C18H10Cl2N2O2 (P-1): calculated and measured properties

### Volume
| source | value | notes |
|---|---|---|
| experiment | 10.65 Å³/atom | diffraction |
| experiment | 11.19 Å³/atom | 293 K, diffraction |
| r2SCAN+rVV10 | 10.15 Å³/atom | calculated |